{"formula": "Ti2Nb3Ru5", "sg": "P4/mmm", "xc": "r²SCAN", "a-axis lattice constant [angstrom]": 3.080, "unit cell dimension c [angstrom]": 16.02, "ρ [g/cc]": 9.613, "average distance from each atom to its closest neighbor [angstrom]": 2.685, "minimum distance from Ti to its nearest neighbors [angstrom]": 2.645, "first-shell Ti bond distance (max.) [angstrom]": 2.651}
{"formula": "cubic Kr", "sg": "Fm-3m", "case": "at a pressure of 6 GPa", "xc": "HSE06+D3", "a-axis lattice constant [angstrom]": 4.979, "ρ [g/cc]": 4.508, "average distance from each atom to its closest neighbor [angstrom]": 3.521, "minimum distance from Kr to its nearest neighbors [angstrom]": 3.521, "first-shell Kr bond distance (max.) [angstrom]": 3.521, "relative volume variation [%]": -43.43, "measured": "Kr (fcc, Fm-3m) at ambient pressure: a = 5.72 Å (58 K), density = 3.07 g/cm³"}
{"formula": "monoclinic indium gallium aluminum antimonide InGa3AlSb5", "sg": "Cm", "case": "-1.5% axial strain in the [1-100] direction", "xc": "r²SCAN", "a-axis lattice constant [angstrom]": 7.512, "unit-cell edge length b [angstrom]": 4.425, "unit cell dimension c [angstrom]": 18.20, "ρ [g/cc]": 5.315, "average distance from each atom to its closest neighbor [angstrom]": 2.670, "minimum distance from In to its nearest neighbors [angstrom]": 2.756}
{"formula": "monoclinic MoWY2Ge2C", "sg": "Cm", "case": "+1.5% axial strain in the [001] direction", "xc": "r²SCAN", "a-axis lattice constant [angstrom]": 11.14, "unit-cell edge length b [angstrom]": 3.827, "unit cell dimension c [angstrom]": 7.269, "ρ [g/cc]": 8.003, "average distance from each atom to its closest neighbor [angstrom]": 2.341, "minimum distance from Ge to its nearest neighbors [angstrom]": 2.571}
{"formula": "tetragonal La2Mg2Sb2N", "sg": "I4/mmm", "xc": "r²SCAN", "a-axis lattice constant [angstrom]": 4.578, "unit cell dimension c [angstrom]": 16.14, "ρ [g/cc]": 5.734, "average distance from each atom to its closest neighbor [angstrom]": 2.576}
{"formula": "hexagonal intermetallic Zr3Pd2NiAl3", "sg": "P-62m", "case": "+0.5% axial strain in the [11-20] direction", "xc": "r²SCAN", "a-axis lattice constant [angstrom]": 7.091, "unit cell dimension c [angstrom]": 3.524, "ρ [g/cc]": 6.757, "average distance from each atom to its closest neighbor [angstrom]": 2.637, "minimum distance from Ni to its nearest neighbors [angstrom]": 2.463, "first-shell Ni bond distance (max.) [angstrom]": 2.467}
{"formula": "tetragonal titanium vanadium germanide Ti4VGe3", "sg": "I4/mcm", "case": "+2.4% axial strain in the [110] direction", "xc": "r²SCAN", "a-axis lattice constant [angstrom]": 10.01, "unit cell dimension c [angstrom]": 4.983, "ρ [g/cc]": 6.124, "average distance from each atom to its closest neighbor [angstrom]": 2.584, "minimum distance from Ge to its nearest neighbors [angstrom]": 2.492, "first-shell Ge bond distance (max.) [angstrom]": 2.885}
{"formula": "hexagonal intermetallic Rh4Co5Ni", "sg": "P-6m2", "xc": "PBEsol", "a-axis lattice constant [angstrom]": 2.587, "unit cell dimension c [angstrom]": 20.46, "ρ [g/cc]": 10.71, "average distance from each atom to its closest neighbor [angstrom]": 2.479}
{"formula": "orthorhombic intermetallic Ir2Co3PtAl2", "sg": "Pmmm", "xc": "r²SCAN", "a-axis lattice constant [angstrom]": 3.708, "unit-cell edge length b [angstrom]": 3.710, "unit cell dimension c [angstrom]": 7.653, "ρ [g/cc]": 12.78, "average distance from each atom to its closest neighbor [angstrom]": 2.609}
{"formula": "trigonal CrV2S4Se2", "sg": "P3m1", "xc": "rev-vdW-DF2", "a-axis lattice constant [angstrom]": 3.169, "unit cell dimension c [angstrom]": 18.70, "ρ [g/cc]": 4.492, "average distance from each atom to its closest neighbor [angstrom]": 2.374}
{"formula": "TaV2Rh3Ni6", "sg": "C2/m", "case": "+1.5% biaxial strain in the (100) plane", "xc": "r²SCAN", "a-axis lattice constant [angstrom]": 8.941, "unit-cell edge length b [angstrom]": 5.190, "unit cell dimension c [angstrom]": 6.416, "ρ [g/cc]": 10.53, "average distance from each atom to its closest neighbor [angstrom]": 2.549, "minimum distance from Ta to its nearest neighbors [angstrom]": 2.584}
{"formula": "hexagonal tungsten nitride WN", "sg": "P63mc", "case": "(0001) plane strained biaxially by +1.6%", "xc": "r²SCAN", "a-axis lattice constant [angstrom]": 5.820, "unit cell dimension c [angstrom]": 5.687, "ρ [g/cc]": 15.76, "average distance from each atom to its closest neighbor [angstrom]": 2.177, "minimum distance from N to its nearest neighbors [angstrom]": 2.158, "first-shell N bond distance (max.) [angstrom]": 2.243, "measured": "unstrained WN (hexagonal, P-6m2): density = 15940 kg/m³"}
{"formula": "PtPd2Cu9", "sg": "P4/mmm", "xc": "r²SCAN", "a-axis lattice constant [angstrom]": 3.681, "unit cell dimension c [angstrom]": 11.04, "ρ [g/cc]": 10.88, "average distance from each atom to its closest neighbor [angstrom]": 2.601}
{"formula": "rhombohedral CO2", "sg": "R-3m", "case": "at a pressure of 1.5 GPa", "xc": "HSE06+D3", "a-axis lattice constant [angstrom]": 5.145, "ρ [g/cc]": 1.823, "average distance from each atom to its closest neighbor [angstrom]": 1.162, "minimum distance from O to its nearest neighbors [angstrom]": 1.162, "first-shell O bond distance (max.) [angstrom]": 1.162, "measured": "CO2 (dry ice, Pa-3) at ambient pressure: density = 1560 kg/m³"}
{"formula": "cyclododecasulfur (S)", "case": "(010) plane strained biaxially by +1.6%", "xc": "r2SCAN+D3(BJ)", "a-axis lattice constant [angstrom]": 4.702, "unit-cell edge length b [angstrom]": 9.062, "unit cell dimension c [angstrom]": 14.76, "ρ [g/cc]": 2.031, "average distance from each atom to its closest neighbor [angstrom]": 2.050, "minimum distance from S to its nearest neighbors [angstrom]": 2.049, "measured": "S (Pnnm): a = 4.725, b = 9.104, c = 14.532 Å (diffraction, on the paper's own axes); unstrained S (cyclododecasulfur (S12), orthorhombic, Pnnm): density = 2.02 g/cm³ (single crystal, X-ray)"}
{"formula": "Tl2CuCl2Br2", "sg": "I4/mmm", "case": "-1% biaxial strain in the (110) plane", "xc": "r²SCAN", "a-axis lattice constant [angstrom]": 4.849, "unit cell dimension c [angstrom]": 16.10, "ρ [g/cc]": 6.169, "average distance from each atom to its closest neighbor [angstrom]": 2.701, "minimum distance from Cu to its nearest neighbors [angstrom]": 2.424, "first-shell Cu bond distance (max.) [angstrom]": 2.566}
{"formula": "tetragonal intermetallic MnRh5Cu2", "sg": "I4/mmm", "xc": "r²SCAN", "a-axis lattice constant [angstrom]": 3.799, "unit cell dimension c [angstrom]": 14.66, "ρ [g/cc]": 10.93, "average distance from each atom to its closest neighbor [angstrom]": 2.627, "minimum distance from Rh to its nearest neighbors [angstrom]": 2.617, "first-shell Rh bond distance (max.) [angstrom]": 2.686}
{"formula": "L-Mg2NF", "xc": "r²SCAN", "a-axis lattice constant [angstrom]": 4.161, "unit cell dimension c [angstrom]": 10.04, "ρ [g/cc]": 3.118, "average distance from each atom to its closest neighbor [angstrom]": 2.114, "measured": "a = 4.186, c = 10.042 Å (tetragonal, powder X-ray diffraction), density = 3.07 g/cm³ (tetragonal, X-ray density, powder X-ray diffraction)"}
{"formula": "orthorhombic tantalum niobium boride TaNbB3", "sg": "Amm2", "xc": "r²SCAN", "a-axis lattice constant [angstrom]": 3.121, "unit-cell edge length b [angstrom]": 3.302, "unit cell dimension c [angstrom]": 19.45, "ρ [g/cc]": 10.15, "average distance from each atom to its closest neighbor [angstrom]": 2.046, "minimum distance from Nb to its nearest neighbors [angstrom]": 2.364}
{"formula": "trigonal MoWSSe2Te", "sg": "P3m1", "case": "(0001) plane strained biaxially by -1%", "xc": "r2SCAN+D3(BJ)", "a-axis lattice constant [angstrom]": 3.288, "unit cell dimension c [angstrom]": 26.42, "ρ [g/cc]": 8.022, "average distance from each atom to its closest neighbor [angstrom]": 2.542, "minimum distance from Se to its nearest neighbors [angstrom]": 2.523, "first-shell Se bond distance (max.) [angstrom]": 2.528}
{"formula": "monoclinic magnesium yttrium selenide MgY2Se4", "sg": "C2", "xc": "PBEsol", "a-axis lattice constant [angstrom]": 8.402, "unit-cell edge length b [angstrom]": 12.65, "unit cell dimension c [angstrom]": 5.940, "ρ [g/cc]": 3.853, "average distance from each atom to its closest neighbor [angstrom]": 2.620}
{"formula": "triclinic C10H5ClO3", "sg": "P-1", "xc": "r2SCAN+D3(BJ)", "a-axis lattice constant [angstrom]": 3.800, "unit-cell edge length b [angstrom]": 5.876, "unit cell dimension c [angstrom]": 18.26, "ρ [g/cc]": 1.710, "average distance from each atom to its closest neighbor [angstrom]": 1.216}
{"formula": "hexagonal intermetallic NbCo2", "sg": "P63/mmc", "case": "(0001) plane strained biaxially by -1.6%", "xc": "PBEsol", "a-axis lattice constant [angstrom]": 4.636, "unit cell dimension c [angstrom]": 7.747, "ρ [g/cc]": 9.708, "average distance from each atom to its closest neighbor [angstrom]": 2.453, "minimum distance from Co to its nearest neighbors [angstrom]": 2.308, "first-shell Co bond distance (max.) [angstrom]": 2.358}
{"formula": "rhombohedral Cr2SrKRbO8", "sg": "R3m", "case": "(0001) plane strained biaxially by +1.5%", "xc": "HSE06", "a-axis lattice constant [angstrom]": 5.831, "unit cell dimension c [angstrom]": 21.41, "ρ [g/cc]": 3.511, "average distance from each atom to its closest neighbor [angstrom]": 1.861, "minimum distance from Cr to its nearest neighbors [angstrom]": 1.600, "first-shell Cr bond distance (max.) [angstrom]": 1.637}
{"formula": "cubic SrBaNaO6At", "sg": "F-43m", "xc": "PBEsol", "a-axis lattice constant [angstrom]": 8.373, "ρ [g/cc]": 6.267, "average distance from each atom to its closest neighbor [angstrom]": 2.198}
{"formula": "monoclinic palladium silicide Pd3Si4", "sg": "C2/m", "xc": "r²SCAN", "a-axis lattice constant [angstrom]": 11.95, "unit-cell edge length b [angstrom]": 3.672, "unit cell dimension c [angstrom]": 5.052, "ρ [g/cc]": 6.495, "average distance from each atom to its closest neighbor [angstrom]": 2.438, "conventional-cell β [deg]": 95.57}
{"formula": "orthorhombic silver selenide Ag2Se", "sg": "Cmcm", "xc": "PBEsol", "a-axis lattice constant [angstrom]": 4.604, "unit-cell edge length b [angstrom]": 7.760, "unit cell dimension c [angstrom]": 7.268, "ρ [g/cc]": 7.539, "average distance from each atom to its closest neighbor [angstrom]": 2.533, "measured": "Ag2Se (α, orthorhombic, P212121): density = 8.25 g/cm³ (pycnometric)"}
{"formula": "trigonal Al6NP4As", "sg": "P3m1", "case": "at a pressure of 6 GPa", "xc": "HSE06", "a-axis lattice constant [angstrom]": 3.696, "unit cell dimension c [angstrom]": 18.26, "ρ [g/cc]": 2.880, "average distance from each atom to its closest neighbor [angstrom]": 2.217, "minimum distance from Al to its nearest neighbors [angstrom]": 1.862, "first-shell Al bond distance (max.) [angstrom]": 2.377}
{"formula": "hexagonal intermetallic Nb2Fe3Co", "sg": "P63/mmc", "case": "at a pressure of 8 GPa", "xc": "PBEsol", "a-axis lattice constant [angstrom]": 4.639, "unit cell dimension c [angstrom]": 7.712, "ρ [g/cc]": 9.525, "average distance from each atom to its closest neighbor [angstrom]": 2.440, "minimum distance from Co to its nearest neighbors [angstrom]": 2.361, "first-shell Co bond distance (max.) [angstrom]": 2.361}
{"formula": "orthorhombic niobium tin gold carbide Nb8Sn3AuC4", "sg": "Imm2", "case": "at a pressure of 1.5 GPa", "xc": "r²SCAN", "a-axis lattice constant [angstrom]": 3.213, "unit-cell edge length b [angstrom]": 27.87, "unit cell dimension c [angstrom]": 5.551, "ρ [g/cc]": 8.982, "average distance from each atom to its closest neighbor [angstrom]": 2.374, "minimum distance from C to its nearest neighbors [angstrom]": 2.167}
{"formula": "tetragonal NiSr3N2O", "sg": "P4/mmm", "case": "(001) plane strained biaxially by +0.75%", "xc": "r²SCAN", "a-axis lattice constant [angstrom]": 3.808, "unit cell dimension c [angstrom]": 8.777, "ρ [g/cc]": 4.769, "average distance from each atom to its closest neighbor [angstrom]": 2.209, "minimum distance from N to its nearest neighbors [angstrom]": 1.748, "first-shell N bond distance (max.) [angstrom]": 1.748}
{"formula": "monoclinic calcium lead tin telluride CaPbSn2Te4", "sg": "P2/m", "xc": "HSE06", "a-axis lattice constant [angstrom]": 7.864, "unit-cell edge length b [angstrom]": 4.533, "unit cell dimension c [angstrom]": 7.874, "ρ [g/cc]": 6.242, "average distance from each atom to its closest neighbor [angstrom]": 3.193}